At the HSE03 level, orthorhombic AlZn₂Cu₃ [Cmmm] shows a volume of 13.1 A^3/atom.
Experimentally, unstrained SiO2 (P42/mnm) has an optical gap of 8.75 eV (single crystal, 290 K, optical absorption threshold). At the TPSSh level, SiO2 [P6322] (+2.25% shear strain between [11-20] and [1-100]) shows a calculated Eg (direct) of 6.865 eV, an E_strain of 1.304 meV/atom and a shearing stress (τ) of 1.135 GPa.
At the PET-MAD-S 1.6 (machine-learned potential) level, cubic AlSrF₆ [Fm3̄m] (biaxially strained by +2.4% in the (001) plane) (remark: without LO-TO splitting) shows an ω_max(Γ) of 608 cm-1.
At the r2SCAN level, tetragonal Cu₆PdPt [P4/mmm] shows a heat of formation of -0.13 eV per atom.
At the HSE06 level, monoclinic Ga₂CdBa₂O₆ [C2/m] shows a heat of formation of -1.96 eV per atom.
According to r2SCAN+rVV10, trigonal AlGaTeS [P3m1] (biaxially strained by -0.8% in the (0001) plane) has a volume of 25.8 A^3/atom.
At the PET-MAD-S 1.6 (machine-learned potential) level, tetragonal ZnYAsO [P4/nmm] shows a volume of 17.3 A^3/atom.
At the HSE06 level, rhombohedral Al₄InSbAs₄ [R3m] (remark: without LO-TO splitting) shows an ω_max(Γ) of 382 cm-1.